First-principles data

Formula  Symmetry  Method  Remark  Result  experiment
tetragonal EuAgGa3  #107  PET-OMat-S (machine-learned potential)  not the ground state  G_VRH 19.75 GPa; VRH-averaged elastic modulus E 52.75 GPa; elastic stiffness c11 76.77 GPa; elastic stiffness c12 28.53 GPa; elastic stiffness c13 50.82 GPa; elastic stiffness c33 75.50 GPa  -
orthorhombic MnFeCo2Si2  #26  MACE-MPA-0 (machine-learned potential)  -  G_VRH 69.19 GPa; VRH-averaged elastic modulus E 178.4 GPa; VRH Poisson's ratio 0.289; longitudinal sound speed in the polycrystalline material 5.862 km/s; polycrystalline shear wave velocity 3.193 km/s; Θ_D (elastic) 468.2 K  -
RuAs4  C2221  SevenNet-l3i5 (machine-learned potential)  -  G_VRH 33.82 GPa; VRH-averaged elastic modulus E 92.49 GPa; VRH Poisson's ratio 0.368; longitudinal sound speed in the polycrystalline material 4.849 km/s; polycrystalline shear wave velocity 2.219 km/s; Θ_D (elastic) 277.2 K  -
cassiterite (SnO2)  -  PBEsol  -  G_VRH 87.77 GPa; VRH-averaged elastic modulus E 228.3 GPa; elastic stiffness c11 228.7 GPa; elastic stiffness c12 161.1 GPa; elastic stiffness c13 142.7 GPa  shear modulus 101.7 GPa, Young's modulus 262 GPa (single crystal, Voigt-Reuss-Hill average of ultrasonic elastic constants), C11 261.7 GPa (single crystal), C12 177.2 GPa (cassiterite (rutile structure), 298 K), C13 155.5 GPa (cassiterite (rutile structure), 298 K)
trigonal InGa5P2Sb4  #156  MACE-MPA-0 (machine-learned potential)  -  G_VRH 24.69 GPa; VRH-averaged elastic modulus E 64.10 GPa; elastic stiffness c11 83.66 GPa; elastic stiffness c12 36.73 GPa; elastic stiffness c13 31.98 GPa; elastic stiffness c33 109.2 GPa  -
rhombohedral Sc3FeS6  #148  r2SCAN  -  G_VRH 31.01 GPa; VRH-averaged elastic modulus E 82.39 GPa; elastic stiffness c11 122.9 GPa; elastic stiffness c12 52.96 GPa; elastic stiffness c13 62.79 GPa; elastic stiffness c33 117.5 GPa  -
cubic Cs2KCoC6N6  #225  PET-OMat-S (machine-learned potential)  -  G_VRH 6.74 GPa; VRH-averaged elastic modulus E 17.96 GPa; elastic stiffness c11 44.42 GPa; elastic stiffness c12 4.70 GPa; elastic stiffness c44 2.59 GPa; VRH Poisson's ratio 0.333  -
rhombohedral MgRu4Ga3  #166  PET-OMat-S (machine-learned potential)  -  G_VRH 69.59 GPa; VRH-averaged elastic modulus E 183.5 GPa; elastic stiffness c11 280.7 GPa; elastic stiffness c12 130.9 GPa; elastic stiffness c13 96.22 GPa; elastic stiffness c33 307.7 GPa  -
triclinic Ni4Ge  #2  PET-OMat-S (machine-learned potential)  -  G_VRH 57.55 GPa; VRH-averaged elastic modulus E 156.5 GPa; VRH Poisson's ratio 0.360; longitudinal sound speed in the polycrystalline material 5.391 km/s; polycrystalline shear wave velocity 2.523 km/s; Θ_D (elastic) 376.9 K  -
orthorhombic KU2Te6  #71  MACE-MPA-0 (machine-learned potential)  -  G_VRH 14.35 GPa; VRH-averaged elastic modulus E 36.95 GPa; VRH Poisson's ratio 0.287; longitudinal sound speed in the polycrystalline material 2.636 km/s; polycrystalline shear wave velocity 1.440 km/s; Θ_D (elastic) 147.4 K  -
trigonal YZrSbO6  #163  MACE-MPA-0 (machine-learned potential)  -  G_VRH 63.78 GPa; VRH-averaged elastic modulus E 164.7 GPa; highest phonon frequency at q = 0 for the cell used in the calculation 649.9 cm^-1; energy relative to the P312 ordering 0.416 meV atom⁻¹; VRH Poisson's ratio 0.291; longitudinal sound speed in the polycrystalline material 6.354 km/s  -
fluorite TiO2  -  PBEsol  -  G_VRH 87.72 GPa; VRH-averaged elastic modulus E 237.4 GPa; energy difference ΔE with respect to the Pbcn phase 237.3 meV atom⁻¹; VRH Poisson's ratio 0.353  TiO2 (phase not stated): shear modulus 113.54 GPa (single crystal, 298 K); TiO2 (rutile, P42/mnm): Young's modulus 283 GPa (ceramic), Poisson's ratio 0.27 (isotropic average)
orthorhombic Sc3Nb3Rh4In6  #38  MACE-MPA-0 (machine-learned potential)  -  G_VRH 43.18 GPa; VRH-averaged elastic modulus E 114.6 GPa; VRH Poisson's ratio 0.327; longitudinal sound speed in the polycrystalline material 4.503 km/s; polycrystalline shear wave velocity 2.282 km/s; Θ_D (elastic) 285.6 K  -
trigonal SiSe2  #164  PBEsol+D3(BJ)  -  G_VRH 36.34 GPa; VRH-averaged elastic modulus E 89.03 GPa; elastic stiffness c11 177.6 GPa; elastic stiffness c12 41.99 GPa; elastic stiffness c13 18.07 GPa  -
monoclinic C6H5FN2S2  #14  rVV10  -  G_VRH 4.89 GPa; VRH-averaged elastic modulus E 13.15 GPa; VRH Poisson's ratio 0.344  -
tetragonal CrRh6Pt  #123  SevenNet-l3i5 (machine-learned potential)  -  G_VRH 87.24 GPa; VRH-averaged elastic modulus E 235.2 GPa; elastic stiffness c11 328.1 GPa; elastic stiffness c12 226.3 GPa; elastic stiffness c13 226.6 GPa; elastic stiffness c33 310.3 GPa  -